W4Cr9 in R-3m; HSEsol; theoretical Eg: 0.00 eV
orthorhombic Ti₅Si(100) slab in Cmmm, 5.9 Å thick layer; HSE06 hybrid DFT; theoretical Eg: 0.00 eV
orthorhombic Ba₂CdSb₂(100) slab in Cmc2₁, 7.3 Å thick layer; HSE06 hybrid DFT; theoretical Eg: 0.89 eV
monoclinic lead metastannate in C2/m; HSE06 hybrid DFT; theoretical Eg: 3.08 eV [measured: PbSnO3 (Fd-3m): band gap = 2.8 eV (powder, UV-vis diffuse reflectance)]
IrAsTe, thin film exposing the (010) face, thickness ~12 Å, Se replacing the outermost Te atoms; evGW0@r2SCAN; theoretical Eg: 1.42 eV
orthorhombic Y₂PdAuAl₄(010) slab in Amm2, 10.9 Å thick layer; HSE06 hybrid DFT; theoretical Eg: 0.00 eV
Ti₄AgZn, thin film exposing the (110) face, thickness ~8 Å, Li replacing the outermost Ag atoms; HSEsol; theoretical Eg: 0.00 eV
tetragonal YRuSb₂ in P4/nmm; HSE12s; theoretical Eg: 0.00 eV
orthorhombic HRhS₂ in Pmn2₁, atomically thin sheet, 1-layer-thick film; evGW0@r2SCAN; theoretical Eg: 1.79 eV
In2Ga2PSb3 in P3m1, (11-20) surface, 10.8 Å film; HISS+SOC; theoretical Eg: 1.44 eV
trigonal CoPtCu₄(10-10) slab in P-3m1, 6.7 Å thick layer; optPBE-vdW; theoretical Eg: 0.00 eV
Rb₂YScS₄, thin film exposing the (11-20) face, thickness ~8 Å, K replacing the outermost Rb atoms; HSE12; theoretical Eg: 3.65 eV